Simulation summary

Experimentally, InSe (layered, R3m) has an electron affinity of 4.45 eV (few layers). HSE06@PBE predicts that a sheet of indium(II) selenide (InSe) in #160 (3 monolayers) has a CBM depth below vacuum of 4.44 eV. GGA-PBE gives a (11-20) film of SrLa (approximately 8 Å thick, with Ca on the outermost Sr sites) an electronic density of states near the Fermi level (within about 0.2 eV) of 1.874 states/eV per atom. GGA-PBE predicts that a sheet of germanium(II) sulfide (GeS) has a CBM depth below vacuum of 3.34 eV. HSE06@PBE predicts that the (010) facet of lithium zinc orthogermanate (Li2ZnGeO4) in #12 (5.8 Å thick film) has an ionization potential of 7.68 eV. HSE06@PBE gives an ordered Al0.5Ga0.5P0.5As0.5(010) slab in #26 (6.8 Å thick film) a theoretical VBM–CBM gap of 1.89 eV. rev-vdW-DF2 gives a sheet of WMoO6 in Amm2 (2 layers) a cleavage energy of 0.30 J/m². r2SCAN meta-GGA gives Ni_Co in CsCo2As2 in #139 (on 1 of 10 sublattice sites) a cell length a of 3.799 Å, a c-axis length of 15.00 Å, an avg. dopant–NN distance (4 neighbors) of 2.323 Å and an atomic volume change ΔΩ/Ω0 of 0.539 %. HSE06 hybrid DFT gives cubic zirconium oxide sulfide a theoretical VBM–CBM gap of 3.56 eV. LAK gives a (110) film of common salt (NaCl) (approximately 8 Å thick, with Li on the outermost Na sites) a CBM depth below vacuum of 2.06 eV. Experiment gives Bi (R-3m) a work function of 4.4 eV (average of many determinations). DFT-LDA gives an alpha-elemental bismuth(11-20) slab (9.2 Å thick film) a WF of 4.13 eV. GGA-PBE gives an ordered Ba0.5Sr0.5F2(11-20) slab in #166 (4.3 Å thick film) a surface energy γ of 0.38 J/m². r2SCAN meta-GGA predicts that Sn_In in ordered In0.5Al0.5N in #160 (on 1 of 7 sublattice sites) has a substitutional energy of 1.13 eV. GGA-PBEsol gives an InAl2N2As(11-20) slab in #156 (7.0 Å thick film) a CBM depth below vacuum of 4.56 eV. GGA-PBE predicts that an ordered In0.5Ga0.5N(010) slab in #26 (5.8 Å thick film) has an ionization potential of 5.22 eV. GGA-PBEsol predicts that InAlO3 in R3m (remark: without LO-TO splitting) has a maximum zone-center phonon frequency (no LO-TO splitting) of 648 cm-1. GGA-PBEsol gives HfNbZr2O8 in #42 (remark: doubtful: the average over energy may be far from the value at the Fermi level itself, and can even change the other way) an electronic density of states near the Fermi level (within about 0.4 eV) of 0.336 states/eV per atom. DFT-LDA predicts that the (0001) facet of ecandrewsite (zinc metatitanate) (13.8 Å thick film) has an ionization potential of 6.63 eV. MACE-MPA-0 (machine-learned potential) gives the (110) surface of GeSiO4 in I41md (4.3 Å film) a surface energy γ of 0.85 J/m². GGA-PBE gives N_i⁰ in ordered Ge0.5Si2.5N4 in #6 (42-atom cell, μi = μi(pure element)) a formation enthalpy of 5.25 eV. PET-OMat-S (machine-learned potential) gives Al4PN2As in #38 an enthalpy of mixing ΔH_mix from the Amm2 end members Al4P3As and Al4N3As of 70.80 meV per atom. GGA-PBEsol gives a CaCuAlSb2(11-20) slab in #156 (8.8 Å thick film) an average nearest-neighbor distance ⟨dNN⟩ of 2.689 Å, a distance between the top and bottom atomic planes of the slab of 7.258 Å and a minimum interatomic distance of 2.522 Å. GGA-PBEsol predicts that ordered YAl0.5Ga0.5O3 in #146 has a mean atomic volume of 10.5 Å3/atom. DFT-LDA predicts that a SnGe2Te3(010) slab in #8 (6.5 Å thick film) has an ionization potential of 5.07 eV. GGA-PBEsol predicts that Ag3LiS2 in #72 has a cell length a of 6.793 Å, a unit-cell parameter b of 11.83 Å, a c-axis length of 6.183 Å, a mass per unit volume of 5.277 g cm⁻³, an average nearest-neighbor distance ⟨dNN⟩ of 2.354 Å and an average bond length from Li to its 4 closest atoms of 2.418 Å. PET-OMat-S (machine-learned potential) predicts that Sb_Te in ordered CdSe0.5Te0.5 in #156 (on 1 of 9 sublattice sites) has a substitutional energy of 1.42 eV. GGA-PBE gives Se_Te⁰ in ordered Hg0.5Cd0.5Se0.5Te0.5 in #160 (28-atom supercell) a mean outward displacement of first-shell atoms from the defect site of -0.121 Å and a largest displacement magnitude among host-lattice atoms of 0.147 Å. SevenNet-0 (machine-learned potential) predicts that a CdBiS2Cl(001) slab in #62 (18.8 Å thick film) has a surface energy γ of 0.26 J/m². revPBE gives the (001) surface of rock-salt ZrN in Fm-3m (18.2 Å film) (remark: doubtful: it includes the strain energy of another functional's geometry) a surface energy γ of 1.10 J/m². GGA-PBEsol predicts that a Si3Ge2Sn(010) slab in #44 (film thickness: 4.0 Å, termination: H) has an ionization potential of 4.74 eV. SevenNet-l3i5 (machine-learned potential) gives ordered Mg0.5Zn0.5GeO3 in #146 a bulk modulus K of 161 GPa. GGA-PBE gives TaMoS3Se in #156 an electronic density of states near the Fermi level (within about 0.4 eV) of 0.352 states/eV per atom. HSE03 predicts that a rocksalt lead monoselenide(001) slab in #225 (9.2 Å thick film) has an ionization potential of 4.62 eV.